{"formula": "GaB5As6", "sg": "#25", "xc": "DFT (LDA)", "m_h* (harmonic average over directions) [m_0]": 0.275}
{"formula": "ordered Cd0.5Zn0.5Te", "sg": "#115", "case": "using the HgZnTe2 cell parameters", "xc": "PBE0", "calculated minimum direct band gap [eV]": 2.426}
{"formula": "Ga5InP2As4", "sg": "#146", "xc": "MACE-MPA-0 (machine-learned potential)", "softest optical mode frequency at q = 0 (negative if unstable) [cm-1]": 63.17}
{"formula": "YHg", "sg": "#221", "xc": "CHGNet 0.3.0 (machine-learned potential)", "V/N [Å^3/atom]": 26.0, "experimental value": "volume = 24.96 Å³/atom (diffraction)"}
{"formula": "GeSi4C4Sn", "sg": "P3m1", "case": "-0.8% biaxial strain in the (11-20) plane", "xc": "DFT-PBE", "density of electronic states g(E) within roughly 0.2 eV on either side of the Fermi level [states/eV per atom]": 0.133, "E_strain [meV atom⁻¹]": 1.997, "average of the two in-plane principal stresses (tension taken as positive) [GPa]": -2.669}
{"formula": "GeSc2Se2Te2", "sg": "I-4m2", "xc": "DFT-r2SCAN", "m_h* (harmonic average over directions) [m_0]": 0.218}
{"formula": "cotunnite-type zirconium(IV) oxide", "sg": "#62", "xc": "DFT-PBEsol", "V/N [Å^3/atom]": 9.9, "experimental value": "ZrO2 (P21/c): volume = 11.88 Å³/atom (diffraction)"}
{"formula": "CrMnAs2", "sg": "#58", "xc": "DFT-r2SCAN", "remark": "doubtful: it includes the strain energy of another functional's geometry", "formation energy from the elements [eV atom⁻¹]": -0.36}
{"formula": "La3Ti2AlO9", "sg": "#164", "xc": "DFT-PBEsol", "total magnetic moment per atom [Bohr magnetons per atom]": 0.06}
{"formula": "Co2NiAg", "sg": "#156", "case": "under uniaxial strain of -0.5% in the [0001] direction", "xc": "DFT-PBEsol", "⟨ε_⊥⟩ [%]": 0.112}
{"formula": "Sb3InS3Se3", "sg": "#160", "xc": "PET-OMAD-S+D3(BJ) (machine-learned potential)", "softest optical mode frequency at q = 0 (negative if unstable) [cm-1]": 29.09}
{"formula": "B27 titanium monosilicide", "case": "(100) biaxial strain, ε = +1%", "xc": "DFT-PBE", "density of electronic states g(E) within roughly 0.2 eV on either side of the Fermi level [states/eV per atom]": 0.300}
{"formula": "TiRuSi", "sg": "#62", "case": "+4.5% shear deformation between [001] and [010]", "xc": "PW91", "density of electronic states g(E) within roughly 0.4 eV on either side of the Fermi level [states/eV per atom]": 0.622}
{"formula": "BaPbHf2O6", "sg": "P4/mmm", "xc": "SevenNet-l3i5 (machine-learned potential)", "Hill-averaged shear modulus G_H [GPa]": 87.26, "Young's modulus (Voigt–Reuss–Hill average) [GPa]": 221.5, "c11 [GPa]": 307.6, "c12 [GPa]": 88.05, "c13 [GPa]": 85.17, "c33 [GPa]": 309.3}
{"formula": "CuCrO2", "sg": "C2/m", "case": "at 5 GPa", "xc": "MACE-MPA-0 (machine-learned potential)", "remark": "doubtful: it relaxed to a cell whose proportions differ from the given one's by over 8%", "V/N [Å^3/atom]": 11.2, "experimental value": "CuCrO2 (R-3m) at ambient pressure: volume = 10.91 Å³/atom (diffraction)"}
{"formula": "HgSnSe3", "sg": "P3m1", "case": "+3.6% uniaxial strain along [11-20], other dimensions held", "xc": "PBEsol+D3(BJ)", "density of electronic states g(E) within roughly 0.2 eV on either side of the Fermi level [states/eV per atom]": 0.492}